Simulation summary

| Compound | Symmetry | System | Method | Result | measured |
|---|---|---|---|---|---|
| Si2GeO6 | #21 | +1% uniaxial strain parallel to [100] | DFT (PBEsol) | a-axis lattice constant 5.194 Å; cell length b 9.034 Å; length of lattice vector c 5.639 Å; mass per unit volume 2.822 g/cm³; mean nearest-neighbour distance 1.632 Å; smallest first-neighbour distance of silicon 1.618 Å | - |
| WO3 | #113 | under biaxial strain of -1.5% in the (001) plane | DFT (PBE) | a-axis lattice constant 7.520 Å; length of lattice vector c 4.011 Å; mass per unit volume 6.790 g/cm³; mean nearest-neighbour distance 1.792 Å; smallest first-neighbour distance of tungsten 1.751 Å; distance from W to its farthest first-shell neighbor 2.262 Å | unstrained WO3 (P21/c): density 7.16 g/cm³ (specific gravity) |
| Cu2NF | P-4m2 | -1.6% biaxial strain in the (001) plane | DFT (PBE) | a-axis lattice constant 2.894 Å; length of lattice vector c 5.668 Å; mass per unit volume 5.600 g/cm³; mean nearest-neighbour distance 1.955 Å; smallest first-neighbour distance of copper 1.879 Å; distance from Cu to its farthest first-shell neighbor 1.879 Å | - |
| Sr4Bi3 | #220 | +2.4% uniaxial strain parallel to [111] | DFT (PBEsol) | a-axis lattice constant 10.07 Å; mass per unit volume 6.364 g/cm³; mean nearest-neighbour distance 3.365 Å; smallest first-neighbour distance of strontium 3.363 Å; distance from Sr to its farthest first-shell neighbor 3.862 Å; mean lateral strain ε_lat -0.789 % | unstrained Sr4Bi3 (I-43d): a = 10.101 Å (single crystal, single-crystal X-ray diffraction) |
| Pd3Ni4Ge4Si | #107 | under biaxial strain of -1% in the (001) plane | r2SCAN meta-GGA | a-axis lattice constant 5.219 Å; length of lattice vector c 11.96 Å; mass per unit volume 8.893 g/cm³; mean nearest-neighbour distance 2.414 Å; smallest first-neighbour distance of palladium 2.401 Å; distance from Pd to its farthest first-shell neighbor 2.782 Å | - |
| Rh2S3 | R-3c | at 1.5 GPa | DFT (PBE) | a-axis lattice constant 5.985 Å; length of lattice vector c 15.79 Å; mass per unit volume 6.140 g/cm³; mean nearest-neighbour distance 2.350 Å; smallest first-neighbour distance of sulfur 2.350 Å; distance from S to its farthest first-shell neighbor 2.393 Å | Rh2S3 (Pbcn) at ambient pressure: density 6.4 g/cm³ (298 K) |
| wurtzite-derived ZnSiN2 | - | -1.5% uniaxial strain parallel to [010] | DFT (PBE) | a-axis lattice constant 5.309 Å; cell length b 6.215 Å; length of lattice vector c 5.086 Å; mass per unit volume 4.809 g/cm³; mean nearest-neighbour distance 1.821 Å; smallest first-neighbour distance of silicon 1.744 Å | ZnSiN2 (Pna21): a = 5.246, b = 6.28, c = 5.022 Å (powder XRD, on the paper's own axes) |
| TaNbN2 | #25 | under biaxial strain of -1.2% in the (100) plane | DFT (PBE) | a-axis lattice constant 2.904 Å; cell length b 2.921 Å; length of lattice vector c 15.17 Å; mass per unit volume 11.69 g/cm³; mean nearest-neighbour distance 2.221 Å; smallest first-neighbour distance of tantalum 2.208 Å | - |
| YScSi2O7 | #5 | under biaxial strain of +0.8% in the (100) plane | DFT (PBEsol) | a-axis lattice constant 6.658 Å; cell length b 8.739 Å; length of lattice vector c 4.741 Å; mass per unit volume 3.718 g/cm³; mean nearest-neighbour distance 1.740 Å; smallest first-neighbour distance of silicon 1.642 Å | - |
| Sb2WO6 | #41 | under biaxial strain of -1% in the (010) plane | DFT (PBEsol) | a-axis lattice constant 5.261 Å; cell length b 17.15 Å; length of lattice vector c 5.365 Å; mass per unit volume 7.182 g/cm³; mean nearest-neighbour distance 1.938 Å; smallest first-neighbour distance of antimony 2.039 Å | unstrained Sb2WO6 (tungstibite, P21212): density 6.9 g/cm³ (single crystal) |
| CdGeAs2 | #39 | under biaxial strain of +0.8% in the (100) plane | r2SCAN meta-GGA | a-axis lattice constant 8.381 Å; cell length b 8.450 Å; length of lattice vector c 11.65 Å; mass per unit volume 5.393 g/cm³; mean nearest-neighbour distance 2.474 Å; smallest first-neighbour distance of cadmium 2.606 Å | unstrained CdGeAs2 (chalcopyrite, I-42d): density 5.613 g/cm³ (X-ray) |
| Be2YNbSi2 | #164 | under biaxial strain of +2% in the (0001) plane | DFT (PBEsol) | a-axis lattice constant 3.797 Å; length of lattice vector c 7.215 Å; mass per unit volume 4.718 g/cm³; mean nearest-neighbour distance 2.399 Å; smallest first-neighbour distance of yttrium 2.923 Å; distance from Y to its farthest first-shell neighbor 2.997 Å | - |